According to PW91, the (010) face of germanium diselenide (GeSe2) (Fdd2) (16.1 Å thick film) has a valence band maximum below the vacuum level of 5.78 eV.
According to PBE, the (11-20) face of ordered Al0.5Ga0.5P (P3m1) (9.7 Å thick film) has a valence band maximum below the vacuum level of 5.61 eV.
According to PBE+D2, a two-dimensional (2D) nanosheet of scandium(III) telluride (Sc2Te3) (R-3m) (number of layers: 3) has a valence band maximum below the vacuum level of 5.11 eV.
According to LDA, a two-dimensional (2D) nanosheet of 3R-molybdenum diselenide (number of layers: 4) (remark: doubtful) has a valence band maximum below the vacuum level of 5.26 eV.
As measured, In2O3 (Ia-3) has an ionisation energy of 8.15 eV. At the r2SCAN level, the (0001) face of rhombohedral indium oxide (12.3 Å thick film) shows a valence band maximum below the vacuum level of 6.40 eV.
At the PBEsol level, the (111) face of cubic silver oxide (8.2 Å thick film) shows a valence band maximum below the vacuum level of 5.14 eV.
According to PBE+D3, the (11-20) surface of GaAlN2 (P3m1) (6.3 Å film) has a valence band maximum below the vacuum level of 5.83 eV.
According to PW91, the (010) face of BeHgZnTe3 (Cm) (8.5 Å thick film) has a valence band maximum below the vacuum level of 5.23 eV.
Experimentally, AlN (P63mc) has an ionisation energy of 9.5 eV (air-exposed epitaxial film, unchanged after sputter and anneal, synchrotron ARUPS). According to r2SCAN, the (110) surface of AlN (F-43m) (7.7 Å film) has a valence band maximum below the vacuum level of 5.70 eV.
Experiment gives SnSe (orthorhombic (GeS-type, Pnma)) an ionisation energy of 4.92 eV ((100) face, XPS secondary cut-off). At the HSE06@PBE level, a two-dimensional (2D) nanosheet of alpha-tin selenide (number of layers: 4) shows a valence band maximum below the vacuum level of 4.64 eV.
At the r²SCAN+D3(BJ) level, a two-dimensional (2D) nanosheet of BiAsSe2Te (R3m) (number of layers: 1) (remark: doubtful) shows a valence band maximum below the vacuum level of 6.00 eV.
According to PBE, a slab cut parallel to the (10-10) plane of gallium nitride (GaN) (thickness of about 8 Å, with substitution of the outermost Ga by Sc) has a valence band maximum below the vacuum level of 3.60 eV.
According to PBEsol, the (010) face of InGa2Al3As6 (Cm) (18.3 Å thick film) has a valence band maximum below the vacuum level of 5.14 eV.
At the r2SCAN level, the (100) surface of LiBGeO4 (I-4) (9.0 Å film) shows a valence band maximum below the vacuum level of 7.48 eV.
According to r²SCAN+rVV10, a two-dimensional (2D) nanosheet of lead(II) oxide (PbO) (P4/nmm) (number of layers: 4) has a valence band maximum below the vacuum level of 4.35 eV.
At the HSE06@PBE level, the (11-20) face of Al2CS (R3m) (10.4 Å thick film) shows a valence band maximum below the vacuum level of 5.31 eV.